Computed values

Q: What does DFT-PBEsol give for a (100)-oriented surface of Ag1 Al1 (P4/mmm) (7.1-Å-thick slab)?
A: The work function is 3.94 eV.

Q: What does DFT-PBEsol give for the (001) surface of Pd5AuAl6 (P2/m) (6.5 Å film)?
A: The work function is 4.73 eV.

Task: estimate the DFT-r2SCAN result for the (110) surface of CaZrIr2 (P4/mmm) (4.5 Å film).
Answer: work function 3.56 eV

Q: What does HSE12s+SOC give for a (100)-oriented surface of Mo3 Si4 Ti2 (P2_1/c) (12.3-Å-thick slab)?
A: The work function is 4.71 eV.

Task: estimate the DFT-r2SCAN result for the (100) surface of Sc3PdO (I4/mcm) (9.0 Å film).
Answer: work function 2.85 eV

Task: estimate the DFT-HSE06 result for a (11-20) film of YAu2In (about 9 Å thick (on the ordered crystal's own axes), with Cu for the outermost Au) (remark: doubtful: this k-mesh is coarse for a metal).
Answer: work function 3.73 eV

Task: estimate the DFT-HSE06 result for the (010) surface of MgNi5 (Cmmm) (10.7 Å film) (remark: doubtful: the run may have ended in a false, metastable or unconverged electronic or spin state).
Answer: work function 3.92 eV

Q: What does DFT-PBEsol give for a (11-20) slab of La1 Pd2 Sb2 Zr1 (approximately 9 Å thick, indexed in the unit cell of the ordered structure)?
A: The work function is 3.71 eV.

Task: estimate the MS1 result for a (111)-oriented surface of Ir3 Rh1 (Pm-3m) (17.6-Å-thick slab).
Answer: work function 5.49 eV

Task: estimate the HISS result for a (110)-oriented surface of Au3 Sn2 Sr1 (C2/m) (9.2-Å-thick slab).
Answer: work function 3.66 eV

Task: estimate the r2SCAN+rVV10 result for a (010)-oriented surface of Co1 Ni3 Pt2 (Cm) (6.6-Å-thick slab).
Answer: work function 4.69 eV

Task: estimate the DFT-HSE06 result for a (110)-oriented surface of Bi1 Ru2 Sc1 (Fm-3m) (6.8-Å-thick slab).
Answer: work function 3.95 eV

Q: What does DFT-PBEsol give for a (110)-oriented surface of platinum (I4/mmm) (21.3-Å-thick slab)?
A: The work function is 5.69 eV.
Measurements on Pt (Fm-3m) find a work function of 5.4 eV ((110) face).

Q: What does DFT-r2SCAN give for a (10-10)-oriented surface of As1 Hf1 Os1 (P-62m) (11.3-Å-thick slab)?
A: The work function is 3.93 eV.

Task: estimate the r2SCAN+rVV10 result for a (11-20)-oriented surface of Ni1 P2 Zr2 (P6_3/mmc) (3.7-Å-thick slab).
Answer: work function 4.10 eV

Task: estimate the DFT-r2SCAN result for a (010) slab of Ga4 Pd1 Pt1 Sc2 (≈8-Å-thick layer with the outermost Ga substituted by Al, indices in the ordered crystal's lattice basis).
Answer: work function 4.39 eV

Task: estimate the mTASK result for a (110)-oriented surface of Cu1 P1 Y1 (I4_1md) (6.9-Å-thick slab).
Answer: work function 2.71 eV

Q: What does v2-sregTM give for a (10-10) slab of Cr1 P1 Pd1 (with a thickness of about 11 Å)?
A: The work function is 4.34 eV.

Task: estimate the DFT-HSE06 result for a (010)-oriented surface of ordered Si1.5Ge0.5C (Cm) (9.3-Å-thick slab).
Answer: work function 4.50 eV

Task: estimate the DFT-r2SCAN result for a (11-20) slab of F2 Tl1 V1 (≈10-Å-thick layer with the outermost Tl substituted by Al, indices in the ordered crystal's lattice basis).
Answer: work function 3.13 eV

Q: What does DFT-HSE06 give for a (110)-oriented surface of Cu1 Ga5 Ti4 (P4/m) (8.8-Å-thick slab)?
A: The work function is 3.50 eV.

Q: What does DFT-r2SCAN give for a (110)-oriented surface of Ag2 Ba2 Ca3 (C2/m) (12.6-Å-thick slab)?
A: The work function is 2.49 eV.

Task: estimate the DFT-PBEsol result for a (10-11)-oriented surface of Ni6 Ti7 (R-3m) (12.3-Å-thick slab).
Answer: work function 4.04 eV

Task: estimate the DFT-r2SCAN result for a (100)-oriented surface of C2 La3 Si2 (I4/mmm) (9.5-Å-thick slab).
Answer: work function 3.24 eV

Q: What does DFT-r2SCAN give for a (10-10) slab of Cu1 Pt2 Si2 Sr1 (approximately 11 Å thick, indexed in the unit cell of the ordered structure)?
A: The work function is 4.54 eV.

Task: estimate the DFT-PBEsol result for a (010) slab of La5 Ru1 Sn2 (approximately 12 Å thick, indexed in the unit cell of the ordered structure).
Answer: work function 2.93 eV

Q: What does DFT-PBEsol give for a (100)-oriented surface of Ge1 La1 Pt2 (Pnma) (11.4-Å-thick slab)?
A: The work function is 4.68 eV.

Task: estimate the v2-sregTM result for a (101)-oriented surface of Ga3 Pt1 Ru2 (P4/mmm) (8.6-Å-thick slab).
Answer: work function 4.13 eV

Task: estimate the DFT-HSE06 result for a (10-10)-oriented surface of In3 Rh2 Sc3 (P-62m) (19.2-Å-thick slab).
Answer: work function 3.46 eV

Q: What does DFT-r2SCAN give for a (110)-oriented surface of Al2 Cu1 Ru1 (Fm-3m) (10.5-Å-thick slab)?
A: The work function is 4.78 eV.

Q: What does DFT-PBEsol give for the (100) surface of TiPt7 (I4/mmm) (7.8 Å film)?
A: The work function is 5.35 eV.

Q: What does DFT-PBEsol give for a (100)-oriented surface of Ag7 Cu2 (C2/m) (4.3-Å-thick slab)?
A: The work function is 4.55 eV.